Calculated properties

Task: estimate the DFT (LDA) result for the (110) surface of zinc-blende GaP [F-43m] (15.6 Å film).
Answer: electron affinity (EA) 4.44 eV
Measurements on it find an electron affinity of 3.74 eV ((110) face, photoemission ionisation energy less the band gap).

Task: estimate the revPBE+D3(BJ) result for Al3P2As(100) [Imm2] (d_slab = 7.8 Å).
Answer: ionisation energy 5.38 eV

Q: What does r2SCAN+rVV10 give for a sheet of GeBi2Te4 [R-3m] (2 layers)?
A: The cleavage energy Ecl is 0.30 J/m2.

Task: estimate the AM05 result for ZnCdSn2O6 [R3].
Answer: atomic volume 12.3 Å^3/atom

Q: What does DFT (LDA) give for a (0001)-oriented slab of Cu (thickness ≈ 13 Å, Pd substituted for the outermost Cu)?
A: The workfunction is 5.67 eV.

Task: estimate the DFT-PBE result for Zr substituting for Y in YSc2InN4 [I-4m2] (1 in 4) (remark: doubtful: it includes the strain energy of another functional's geometry).
Answer: substitution energy -0.30 eV

Task: estimate the DFT-PBE result for a neutral Ru-site vacancy (V_{Ru}) (next to 8 Al and 2 Co) in Ru2CoCuAl8 [P4/mmm] (periodic cell with 24 atoms).
Answer: avg. 1NN radial relaxation around the defect (+ outward, − inward) -0.062 angstrom and max. displacement of host atoms 0.066 angstrom

Q: What does DFT-PBE give for a neutral Ti interstitial in alpha-Ti [P63/mmc] (36-atom cell)?
A: The electronic DOS in a window of about ±0.4 eV centered on the Fermi energy is 1.238 states/eV per atom.

Q: What does DFT-r2SCAN give for In3Ga2Te3Se2 [C2/m]?
A: The electronic DOS in a window of about ±0.2 eV centered on the Fermi energy is 0.408 states/eV per atom.

Task: estimate the WC result for the (111) surface of TiGa3 [Pm-3m] (11.4 Å film).
Answer: electronic DOS in a window of about ±0.2 eV centered on the Fermi energy 0.331 states/eV per atom

Task: estimate the DFT-r2SCAN result for a (010) film of PdNiGeSi (about 12 Å thick (on the ordered crystal's own axes)).
Answer: electronic DOS in a window of about ±0.2 eV centered on the Fermi energy 0.520 states/eV per atom

Task: estimate the DFT-PBEsol result for Bi2Sb2SeTe5 [Cm].
Answer: lattice parameter a 20.19 angstrom, b 4.278 angstrom, c-axis length 7.427 angstrom, ρ_calc 7.184 g/cm^3, average nearest-neighbor distance 2.989 angstrom and β angle of the conventional unit cell 96.66 deg

Q: What does DFT-PBEsol give for ZrNbO4 [P-4m2] (remark: doubtful)?
A: The electronic DOS in a window of about ±0.4 eV centered on the Fermi energy is 0.502 states/eV per atom.

Task: estimate the DFT-PBE result for the neutral Se self-interstitial (Se_{i}) in Cu2GaBSe4 [I-4] (32-atom supercell, referenced to the pure elements) (remark: doubtful: it includes the strain energy of another functional's geometry).
Answer: E_f 3.30 eV

Task: estimate the DFT-HSE06 result for a neutral S-on-Sn antisite defect (S_{Sn}) in a sheet of SnS2 (periodic cell with 36 atoms).
Answer: computed max. energy gap near EF 2.151 eV and computed energy gap between occupied and unoccupied states 2.151 eV

Q: What does DFT (LDA) give for Bi substituting for Pb in Sn2PbSi5 [Cm] (1 in 4)?
A: The electronic DOS in a window of about ±0.4 eV centered on the Fermi energy is 0.158 states/eV per atom.